Simulation summary

| Compound | Space group | Case | Method | Remark | Result | observed |
|---|---|---|---|---|---|---|
| rhombohedral RuCo | R$\bar{3}$m | - | TPSS | not the ground state | DOS near E$_{F}$ (about ±0.2 eV) 1.291 states/eV per atom; average Fermi velocity 4.306 10⁵ m/s; degree of spin polarisation around E$_{F}$ -15.67 %; largest local magnetic moment (spin contribution) 1.014 Bohr magnetons | - |
| orthorhombic Ti$_{2}$HfCN$_{2}$ | Immm | at p = 4 GPa | vdW-DF-C09 | - | DOS near E$_{F}$ (about ±0.2 eV) 0.325 states/eV per atom | - |
| tetragonal CuNiO$_{2}$ | P$\bar{4}$m2 | - | PBEsol | - | DOS near E$_{F}$ (about ±0.2 eV) 0.622 states/eV per atom | - |
| hexagonal V$_{2}$CP | P6$_{3}$/mmc | lattice fixed to that of Nb$_{2}$CP | LAK | - | DOS near E$_{F}$ (about ±0.2 eV) 0.606 states/eV per atom | - |
| tetragonal NiAgSi$_{4}$ | P4/mmm | at p = 6 GPa | revTPSS | doubtful | DOS near E$_{F}$ (about ±0.2 eV) 0.378 states/eV per atom | - |
| La2Al3In | Pmm2 | -1% biaxial strain in the (001) plane | PBEsol | - | DOS near E$_{F}$ (about ±0.2 eV) 0.530 states/eV per atom; elastic strain energy 2.127 meV atom⁻¹; average in-plane stress (σ$_{xx}$ + σ$_{yy}$)/2 (tensile > 0) -1.397 GPa | - |
| monoclinic IrPtNi$_{2}$Si$_{4}$ | Pm | - | LDA | - | DOS near E$_{F}$ (about ±0.2 eV) 0.280 states/eV per atom | - |
| Ge2SbGaTe5 | P3m1 | +1.5% biaxial strain in the (0001) plane, other dimensions held | LDA | - | DOS near E$_{F}$ (about ±0.2 eV) 0.249 states/eV per atom; elastic strain energy 4.244 meV atom⁻¹; average in-plane stress (σ$_{xx}$ + σ$_{yy}$)/2 (tensile > 0) 1.630 GPa | - |
| La2RuMnO6 | Fm-3m | - | PBE | - | DOS near E$_{F}$ (about ±0.2 eV) 0.275 states/eV per atom; degree of spin polarisation around E$_{F}$ -27.33 %; largest local magnetic moment (spin contribution) 2.567 Bohr magnetons | - |
| CaF2-type cobalt disilicide | - | +1.6% biaxial strain in (001), no Poisson relaxation | r²SCAN | - | DOS near E$_{F}$ (about ±0.2 eV) 0.334 states/eV per atom; average Fermi velocity 7.633 10⁵ m/s; elastic strain energy 8.136 meV atom⁻¹; average in-plane stress (σ$_{xx}$ + σ$_{yy}$)/2 (tensile > 0) 6.271 GPa | - |
| L21 MnCo$_{2}$Si | - | - | WC | - | DOS near E$_{F}$ (about ±0.2 eV) 0.305 states/eV per atom; average Fermi velocity 5.109 10⁵ m/s; degree of spin polarisation around E$_{F}$ 98.85 %; largest local magnetic moment (spin contribution) 2.875 Bohr magnetons | ordered moment 3.57 μB (Heusler, for Mn) |
| trigonal TaTi$_{2}$S$_{4}$Se$_{2}$ | P$\bar{3}$m1 | - | LDA | - | DOS near E$_{F}$ (about ±0.2 eV) 0.359 states/eV per atom | - |
| orthorhombic PtCoGeSi | Pmc2$_{1}$ | -4.5% strain along the [100] axis, no transverse cell relaxation | revPBE | - | DOS near E$_{F}$ (about ±0.2 eV) 0.290 states/eV per atom | - |
| CoPd3Ge2Si2 | Pm | - | PBEsol | - | DOS near E$_{F}$ (about ±0.2 eV) 0.297 states/eV per atom | - |
| fcc copper | - | - | PBE | - | DOS near E$_{F}$ (about ±0.2 eV) 0.307 states/eV per atom; average Fermi velocity 10.78 10⁵ m/s; Voigt–Reuss–Hill shear modulus 51.52 GPa; VRH-averaged elastic modulus E 137.9 GPa; elastic stiffness coefficient c$_{11}$ 177.8 GPa; elastic stiffness coefficient c$_{12}$ 124.3 GPa | shear modulus 44 GPa (fcc), Young's modulus 130 GPa (fcc, 298 K), C11 168 GPa (single crystal, 300 K), C12 121.4 GPa (single crystal, 300 K) |
| cubic triiron silicide (Fe$_{3}$Si) | Pm$\bar{3}$n | lattice fixed to that of V$_{3}$Si | PW91 | - | DOS near E$_{F}$ (about ±0.2 eV) 0.688 states/eV per atom; degree of spin polarisation around E$_{F}$ -18.77 %; largest local magnetic moment (spin contribution) 2.385 Bohr magnetons | unstrained Fe3Si (DO3, Fm-3m): ordered moment 2.23 μB (for Fe, D site, 8 nearest Fe neighbours, neutron diffraction) |
| tetragonal Sr$_{2}$PbNbO$_{6}$ | I4/m | - | PBEsol | - | DOS near E$_{F}$ (about ±0.2 eV) 0.207 states/eV per atom | - |
| trigonal VMoSe$_{3}$Te | P3m1 | - | rev-vdW-DF2 | - | DOS near E$_{F}$ (about ±0.2 eV) 0.333 states/eV per atom; degree of spin polarisation around E$_{F}$ -45.16 %; largest local magnetic moment (spin contribution) 0.844 Bohr magnetons | - |
| monoclinic Fe$_{2}$Pt$_{2}$PdNi | Cm | +3.6% strain along the [100] axis, no transverse cell relaxation | PBEsol | - | DOS near E$_{F}$ (about ±0.2 eV) 0.897 states/eV per atom; degree of spin polarisation around E$_{F}$ -52.18 %; largest local magnetic moment (spin contribution) 3.012 Bohr magnetons | - |
| hexagonal Pb$_{2}$GeSn | P$\bar{6}$m2 | - | PBE | - | DOS near E$_{F}$ (about ±0.2 eV) 0.488 states/eV per atom | - |
| TaMoS$_{4}$ | - | two-dimensional structure, biaxially strained in plane by +1.6% | PBEsol | - | DOS near E$_{F}$ (about ±0.2 eV) 0.418 states/eV per atom; elastic strain energy 6.931 meV atom⁻¹; average in-plane stress (tensile positive) 2.419 N/m | - |
| monoclinic Ni$_{4}$GeSi$_{3}$ | Pm | - | PBE | - | DOS near E$_{F}$ (about ±0.2 eV) 0.298 states/eV per atom | - |
| orthorhombic SbBN$_{2}$ | Pmmn | - | PBEsol | - | DOS near E$_{F}$ (about ±0.2 eV) 0.265 states/eV per atom | - |
| cubic K$_{2}$PbCuCl$_{6}$ | Fm$\bar{3}$m | - | PBEsol | doubtful | DOS near E$_{F}$ (about ±0.2 eV) 0.175 states/eV per atom | - |
| tetragonal CdSnO$_{2}$ | P4/nmm | - | revPBE | - | DOS near E$_{F}$ (about ±0.2 eV) 0.185 states/eV per atom | - |
| orthorhombic SnSi$_{3}$C$_{2}$Ge$_{2}$ | Pmm2 | +3% biaxial strain in (001), no Poisson relaxation | rev-vdW-DF2 | - | DOS near E$_{F}$ (about ±0.2 eV) 0.239 states/eV per atom | - |
| orthorhombic HfNiSi$_{4}$ | Amm2 | at p = 4 GPa | r2SCAN+rVV10 | - | DOS near E$_{F}$ (about ±0.2 eV) 0.487 states/eV per atom | - |
| YRu3Si2 | P6/mmm | -3% biaxial strain in the (0001) plane | r2SCAN+rVV10 | doubtful: the k-mesh, or the interpolation on it, may be too coarse | DOS near E$_{F}$ (about ±0.2 eV) 0.836 states/eV per atom | - |
| cubic RuPtMn$_{2}$ | F$\bar{4}$3m | lattice fixed to that of FePtMn$_{2}$ | AM05 | doubtful | DOS near E$_{F}$ (about ±0.2 eV) 1.445 states/eV per atom; average Fermi velocity 2.479 10⁵ m/s; degree of spin polarisation around E$_{F}$ 5.93 %; largest local magnetic moment (spin contribution) 2.494 Bohr magnetons | - |
| fcc Ir | Fm-3m | - | PBE | - | DOS near E$_{F}$ (about ±0.2 eV) 0.948 states/eV per atom; average Fermi velocity 7.665 10⁵ m/s | - |
| cubic NbFeCoSi | F$\bar{4}$3m | uniaxial [110] strain of +3% | PBEsol | - | DOS near E$_{F}$ (about ±0.2 eV) 0.320 states/eV per atom; average Fermi velocity 2.493 10⁵ m/s; degree of spin polarisation around E$_{F}$ 82.45 %; largest local magnetic moment (spin contribution) 1.088 Bohr magnetons; elastic strain energy 7.397 meV atom⁻¹; axial stress under uniaxial loading (tensile positive) 6.707 GPa | - |
| Ge3Si2C | P3m1 | -0.5% biaxial strain in the (0001) plane | SCAN | - | DOS near E$_{F}$ (about ±0.2 eV) 0.074 states/eV per atom | - |